First-principles data

We ran WC on SiSn (Fm-3m) and found that its mean density of states in a window of roughly ±0.2 eV centred on EF is 0.531 states/eV per atom and its Fermi velocity averaged over the Fermi surface is 12.98 10⁵ m/s. When a freestanding sheet of BiS3Sb is calculated with DFT (PBEsol), the formation energy from the elements is -0.32 eV per atom. When WMo2ReSe8 (P-6m2) is calculated with DFT (PBE), the mean density of states in a window of roughly ±0.4 eV centred on EF is 0.258 states/eV per atom. When YAl2BN4 (Pm) is calculated with DFT (PBE), the electron effective mass m* is 0.34 m_e. When BP (boron monophosphide) (#187) (started as P-6m2) is calculated with PBE+D3(BJ), the formation energy from the elements is 0.01 eV per atom. Measurements on BP (phase not stated) find a formation enthalpy of -27.6 kcal/mol (298 K, crystalline, fluorine bomb calorimetry). When NaO2Tl (#166) is calculated with DFT (PBE), the computed minimum vertical band gap is 0.687 eV. We ran MACE-MPA-0+D3(BJ) (machine-learned potential) on MgO2Zn (#8) and found that its arithmetic mean of the Voigt and Reuss shear moduli is 42.24 GPa and its VRH-averaged elastic modulus E is 114.6 GPa. When CuPt-ordered AlInP2 is calculated with GW (G₀W₀@PBE), the computed minimum vertical band gap is 2.162 eV. In the lab, In0.5Al0.5P (zincblende random alloy, F-43m) shows a smallest direct gap of 2.6 eV (film, low-temperature optical absorption). When AsGa4Sb3 (#38) is calculated with HSE06 hybrid DFT (remark: doubtful: the gap is so narrow that the bands may be crossed or inverted), the computed energy gap is 0.06 eV. In experiments on GaAs0.25Sb0.75 (alloy, F-43m), the band gap is 0.68 eV (polycrystal, 300 K, optical). When a freestanding sheet of Hf2S6Ti is calculated with DFT (PBEsol), the EA is 5.59 eV. We ran r2SCAN+rVV10 on HgS2Sn (#160) (remark: without LO-TO splitting) and found that its highest Γ-point phonon frequency is 306 cm⁻¹. We ran DFT (PBE) on AsBa2Br2Cs (#187) (-0.75% biaxial strain in the (0001) plane) and found that its (0001) out-of-plane strain is 0.393 %. When Al2FeO6Ru (#146) is calculated with MACE-MPA-0 (machine-learned potential), the K0 is 180 GPa. When CdMnSSe (R3m) (-1% biaxial strain in the (0001) plane) is calculated with DFT (PBEsol), the (0001) out-of-plane strain is 0.986 %. We ran HSE06@PBE on HfSnS3O (Cm) (+1.2% uniaxial strain along [010]) and found that its computed energy gap is 1.36 eV. When Cd2Hg2S3Se (P3m1) is calculated with DFT-LDA, the C44 is 10.93 GPa, the Poisson's ratio (Hill) is 0.405, the polycrystalline P-wave velocity is 3.588 km s⁻¹, the transverse elastic wave velocity in the polycrystal is 1.436 km s⁻¹ and the Debye temperature (elastic) is 165.0 K.